DFT results

When Al3AsSb2 in P3m1 (-3% biaxial strain in the (10-10) plane, other dimensions held) is calculated with DFT (PBE), the electron band mass is 0.13 m₀.

When In$_{4}$B$_{4}$As$_{3}$Sb$_{5}$ in #25 is calculated with r2SCAN meta-GGA, the near-Fermi-level density of states (DOS, window half-width ≈ 0.4 eV) is 0.146 states/eV per atom.

When Ta3VO10 in Pm (at 2.5 GPa) is calculated with DFT (PBEsol), the a-axis length is 3.863 angstrom, the lattice constant b is 3.774 angstrom, the lattice parameter c is 12.66 angstrom, the ρ$_{calc}$ is 6.779 g/cc, the avg. NN distance r$_{NN}$ is 1.856 angstrom and the shortest center-to-vertex distance in the V coordination polyhedron is 1.606 angstrom.

We ran r2SCAN meta-GGA on AlGa$_{2}$InO$_{6}$ in #146 (applied [0001]–[11$\bar{2}$0] shear of +3.38%) and found that its avg. NN distance r$_{NN}$ is 1.929 angstrom, its shortest center-to-vertex distance in the Al coordination polyhedron is 1.901 angstrom and its d$_{max}$ from Al to its first coordination shell is 1.973 angstrom.

We ran DFT (PBEsol) on Li$_{4}$PCl in #166 (-4.5% equibiaxial strain in (0001), other strain components zero) (remark: doubtful) and found that its ε$_{s}$ is 13.

When Sc$_{4}$ZnCdO$_{8}$ in #216 (applied [110]–[001] shear of +4.5%) is calculated with r2SCAN meta-GGA, the electron band mass is 0.41 m₀.

When SnPbSTe in #25 (ε$_{biax}$ = -0.5% in the (001) plane) is calculated with DFT-LDA, the d$_{max}$ from S to its first coordination shell is 3.027 angstrom and the ε$_{⊥}$ (normal to the (001) plane) is 0.427 %.

We ran DFT (PBEsol) on Y$_{2}$La$_{4}$O$_{9}$ in #146 (ε$_{biax}$ = +1% in the (0001) plane) and found that its energy relative to the unstrained structure is 2.277 meV atom⁻¹ and its ⟨σ$_{∥}$⟩ (tension positive) is 2.416 GPa.

We ran PBE+D3(BJ) on Sn$_{3}$TiSe$_{8}$ in #10 and found that its near-Fermi-level density of states (DOS, window half-width ≈ 0.4 eV) is 0.372 states/eV per atom.

We ran PBE+D3 on In$_{2}$MgN$_{2}$ in #166 and found that its volume per atom is 15 Å³/atom.

We ran PET-OMAD-S (machine-learned potential) on ZrCSi in Fdd2 (at 1.5 GPa) and found that its volume per atom is 14 Å³/atom.

We ran WC on ZrSiC$_{2}$ in #160 (ε_[0001] = +2.25%, uniaxial) and found that its volume per atom is 13 Å³/atom.

When V$_{2}$GaAlSe$_{8}$ in #5 (ε$_{biax}$ = -0.75% in the (001) plane) is calculated with DFT (PBEsol), the volume per atom is 25 Å³/atom.

When Cu$_{3}$Cr$_{4}$O$_{8}$ in #2 is calculated with PBE+U, the volume per atom is 13 Å³/atom.

When HfZrN in Cmmm (+2% uniaxial strain along [010]) is calculated with r2SCAN meta-GGA, the volume per atom is 16 Å³/atom.

Experiment gives Ge (Fd-3m) a volume of 22.64 Å³/atom (298 K, diffraction). We ran DFT (PBE) on germanium and found that its volume per atom is 24 Å³/atom.